[TPSS] Cs3 Ga1 O6 Tl2 (No. 12): calculated smallest direct gap = 1.486 eV
[r²SCANh] C6H6S6 (No. 14), uniaxial [010] strain of +0.8%: calculated smallest direct gap = 3.380 eV
[SCAN] Ag1 Cl6 Cs2 Rh1 (No. 225): calculated smallest direct gap = 1.181 eV
[mTASK] Cs2AlH4F (P4/mmm): calculated smallest direct gap = 6.487 eV
[DFT-HSE06] Bi2 Cs1 Na1 O12 Ti4 (No. 38): calculated smallest direct gap = 4.222 eV
[rVV10] C6H4F8N2O6 (P-1): calculated smallest direct gap = 4.326 eV
[r²SCAN+D3(BJ)] C17H22B10 (No. 2) (remark: doubtful: the cell isn't fully relaxed): calculated smallest direct gap = 2.211 eV
[GW (G₀W₀@HSE06)] orthorhombic antiperovskite Ca3SiO (No. 62), at 1.5 gigapascals: calculated smallest direct gap = 0.913 eV; vs experimental value: Ca3SiO (Pnma) at ambient pressure: band gap = 0.87 eV (powder, diffuse reflectance)
[PBE0] Hf1 O4 Sn1 (No. 115): calculated smallest direct gap = 4.249 eV
[DFT-HSE06] Cu2 Hg1 Se1 Te3 Ti1 (No. 8): calculated smallest direct gap = 0.977 eV
[r²SCAN+rVV10] C5 Fe1 O5 (No. 15), +1.2% (100) biaxial strain: calculated smallest direct gap = 3.890 eV
[DFT-HSE06] N2 S1 Ti2 (No. 36), uniaxial [001] strain of +1%: calculated smallest direct gap = 2.263 eV